Simulation summary

Crystal; Space group; Case; Functional; Remark; Result; experimental value
AuO2F; C2221; -; r²SCAN; -; calculated energy band gap 0.94 eV; -
La3SnN2; I4/mmm; at 3 GPa; HSE; -; average DOS within approximately ±0.2 eV of the Fermi level 0.334 states/eV per atom; -
Ru8Mn4SbAs3; Pm-3m; -2.25% uniaxial strain along [001]; BEEF-vdW; -; "average DOS within approximately ±0.4 eV of the Fermi level 0.610 states/eV per atom; spin polarisation near the Fermi level 80.79 %; largest on-site spin moment 3.494 Bohr magnetons; strain energy 4.962 meV/atom; uniaxial stress σ (positive in tension) -5.016 GPa"; -
NbHf2ScO8; I-4m2; -; HSE; -; ΔE_f -3.22 eV per atom; -
hexagonal NbB2; -; -; GGA-PBEsol; -; atomic volume 9.1 A^3/atom; -
Ga2Sr; P6/mmm; -; PBEsol+D3(BJ); -; minimum optical phonon frequency ω_min at the Γ point (imaginary modes negative) 73.56 cm⁻¹; -
HfSi3C4; P-43m; Imm2 order with 50% unlike pairs; AK13; -; electron band mass 0.48 m₀; -
Sc2GeSe4; Fd-3m; -; HSE; -; atomic volume 26.0 A^3/atom; -
Al3Ga2N5; C2/m; -; PBE0; -; calculated energy band gap 4.67 eV; Al0.6Ga0.4N (alloy, wurtzite, P63mc): band gap = 4.72 eV (film, 295 K, optical transmission)
Mg2CoSn; P63/mmc; +0.5% biaxial strain in the (0001) plane; LDA; -; average DOS within approximately ±0.2 eV of the Fermi level 0.586 states/eV per atom; -
CuLiRbAs; P21/m; +3% biaxial strain in the (001) plane; GW (G0W0 from HSE06); -; calculated smallest direct gap 1.735 eV; -
PtPd2Y3Li3Si3; Cm; Cm order; PET-OMAD-S (machine-learned potential); -; B_0 101 GPa; -
δ′-Ti2N; I41/amd; -1.2% uniaxial strain along [001]; GFN1-xTB (tight binding); -; "strain energy 0.444 meV/atom; uniaxial stress σ (positive in tension) -1.385 GPa"; -
CdPbF4; P4/mmm; -; mBEEF; -; directional harmonic mean hole mass ⟨1/m_h*⟩⁻¹ 2.448 m₀; -
MgIn2GaSn2; Ibam; -; optB88-vdW; doubtful; average DOS within approximately ±0.4 eV of the Fermi level 0.382 states/eV per atom; -
CoFCl; P21/m; spins parallel; B3PW91; -; calculated energy band gap 3.40 eV; -
In2STe2; C2/m; -; rev-vdW-DF2; -; calculated energy band gap 1.05 eV; -
GdHfN2; R-3m; -; r²SCAN; -; "average DOS within approximately ±0.2 eV of the Fermi level 0.241 states/eV per atom; average Fermi velocity 7.967 10⁵ m/s; spin polarisation near the Fermi level -4.18 %; largest on-site spin moment 6.788 Bohr magnetons"; -
GaPdHf; P-62m; -; r²SCAN; -; atomic volume 17.1 A^3/atom; GaPdHf (P-62c): volume = 16.99 Å³/atom (293 K, diffraction)
MoTa3N2; P3m1; +3% biaxial strain in the (0001) plane; r²SCAN; -; strain perpendicular to the (0001) plane -3.119 %; -
CTi2; P-3m1; -; GGA-PBEsol; -; "elastic stiffness constant C13 48.79 GPa; elastic stiffness constant C33 261.5 GPa; elastic stiffness constant C44 25.87 GPa; Poisson's ratio (Voigt–Reuss–Hill average) 0.300"; -
inverse Heusler CoFe2Ge; -; -1% biaxial strain in the (110) plane; PBEsol+DMFT; -; "largest paramagnetic-state d-shell local moment at long times 2.435 Bohr magnetons; maximum equal-time d-shell moment 2.667 Bohr magnetons"; -
Co3RuGeSi3; R3; -1% biaxial strain in the (0001) plane; GGA-PBEsol; -; net magnetization 0.11 μB per atom; -
PdPt6Fe5; Cmmm; spins ferromagnetic; r²SCAN; -; net magnetization 1.53 μB per atom; -